trigonal AlGa5P6 (P3m1, no. 156) (+1% uniaxial strain along [1-100]) was studied in DFT-LDA, where its effective mass of electrons equals 0.16 m₀. Na2MgSn (P63/mmc) was studied in GGA-PBE, where its lattice constant a equals 5.074 Å, its unit-cell parameter c equals 10.10 Å, its density ρ equals 2.787 g/cm³ and its mean nearest-neighbour distance equals 3.130 Å. Experiment gives it a = 5.049, c = 10.095 Å (single crystal, single-crystal X-ray diffraction). Within PBEsol+SOC, rhombohedral Sb (R-3m, no. 166) (+1% uniaxial strain along [11-20], other dimensions held) (remark: doubtful) is found to have a DOS within ~0.2 eV of E_F of 0.079 states/eV per atom. Y4Sb2Se3 (P-43m) (on the lattice of Y4Sb2Te3) was studied in GGA-PBE, where its m_h* (harmonic average over directions) equals 0.210 m₀. Within TPSS, monoclinic C8GeSi7 (Cm, no. 8) (remark: doubtful) is found to have an effective mass of electrons of 0.34 m₀. Within PBE+D3(BJ), trigonal Al4SSeTe2 (P3m1, no. 156) (at 0.5 GPa) is found to have a lattice constant a of 3.847 Å, a unit-cell parameter c of 16.29 Å, a density ρ of 3.772 g/cm³, a mean nearest-neighbour distance of 2.511 Å, a minimum first-shell coordination distance d_min of Te of 2.619 Å and a first-shell Te bond distance (max.) of 2.619 Å. Within WC, tetragonal Li2Sc (I4/mmm, no. 139) is found to have a DOS within ~0.2 eV of E_F of 0.928 states/eV per atom and a ⟨v_F⟩ of 2.644 10⁵ m/s. Within r²SCAN, MnS (R-3m) (-1.2% biaxial strain in the (0001) plane) is found to have a largest on-site spin moment of 4.256 Bohr magnetons. When unstrained MnS (α, Fm-3m) is measured, the ordered moment is 5 μB (for Mn, 4.2 K). SiSnO4 (P-4m2) was studied in GGA-PBEsol (remark: doubtful), where its calculated E_g (direct) equals 1.708 eV. Within HSE06@PBE, smithsonite (ZnCO3) (R-3c) (at 5 GPa) is found to have a calculated E_g (direct) of 6.963 eV. orthorhombic LiNa5S6 (Amm2, no. 38) was studied in r²SCAN (remark: without LO-TO splitting), where its highest phonon wavenumber at q = 0 (without LO–TO splitting) equals 473 cm^-1. Within DFT-LDA, wurtzite CdS (P63mc) (+2.25% shear strain between [11-20] and [0001]) (remark: without LO-TO splitting) is found to have a highest phonon wavenumber at q = 0 (without LO–TO splitting) of 307 cm^-1. Experimentally, CdS (F-43m) has a highest zone-centre phonon of 246 cm⁻¹ (film, 4.1 nm, 100 K, in situ resonant Raman). Within PBE+D3(BJ), monoclinic MoSSe (C2/m, no. 12) (+1% biaxial strain in the (100) plane) is found to have a first-shell Mo bond distance (max.) of 2.538 Å and an ε_zz (z normal to the (100) plane) of -0.380 %. cubic spinel Cr2CuO4 was studied in GGA-PBE, where its largest on-site spin moment equals 2.619 Bohr magnetons. Measurements on Cr2CuO4 (Fddd) find an ordered moment of 2.61 μB (for Cr, 2 K, neutron powder diffraction). Within GGA-PBEsol, tetragonal AlGaSb2 (P-4m2, no. 115) is found to have a lattice constant a of 4.343 Å, a unit-cell parameter c of 6.141 Å, a density ρ of 4.878 g/cm³ and a mean nearest-neighbour distance of 2.656 Å. theta-Al2O3 (+1.6% biaxial strain in the (001) plane, other dimensions held) was studied in DFT-LDA, where its effective mass of electrons equals 0.37 m₀. Within TASK, Cu2MnGeS4 (Pmn21) (+4.5% shear strain between [001] and [100]) is found to have a m_h* (harmonic average over directions) of 0.628 m₀ and a largest on-site spin moment of 4.381 Bohr magnetons. In experiments on unstrained Cu2MnGeS4 (Pmn21), the ordered moment is 4.3 μB (for Mn, neutron diffraction). Ge13Si3 (Cm) (-0.5% uniaxial strain along [010]) was studied in PET-OMAD-S (machine-learned potential), where its E(ε) − E(0) equals 0.206 meV per atom and its uniaxial stress σ (positive in tension) equals -0.575 GPa. orthorhombic BiIn (Pmmn, no. 59) (-3% biaxial strain in the (001) plane) was studied in DFT-LDA (remark: doubtful: it includes the strain energy of another functional's geometry), where its E(ε) − E(0) equals 7.023 meV per atom. Within GGA-PBEsol, Ti2InC (P63/mmc) (at 6 GPa) (remark: without LO-TO splitting) is found to have a highest phonon wavenumber at q = 0 (without LO–TO splitting) of 676 cm^-1. trigonal N2VW (P-3m1, no. 164) was studied in GGA-PBE, where its formation enthalpy equals -0.67 eV/atom. rhombohedral C2TaW (R-3m, no. 166) was studied in AM05 (remark: doubtful: it includes the strain energy of another functional's geometry), where its formation enthalpy equals -0.26 eV/atom. monoclinic Ge2N4Si (P21/m, no. 11) (+1.6% biaxial strain in the (001) plane) was studied in DFT-LDA, where its m_h* (harmonic average over directions) equals 1.245 m₀ and its average in-plane stress (σ_xx + σ_yy)/2 (tensile > 0) equals 6.110 GPa. Within GGA-PBEsol, trigonal Cd2SeTe2Zn (P3m1, no. 156) (remark: doubtful: the gap is so narrow that the bands may be inverted) is found to have an effective mass of electrons of 0.06 m₀.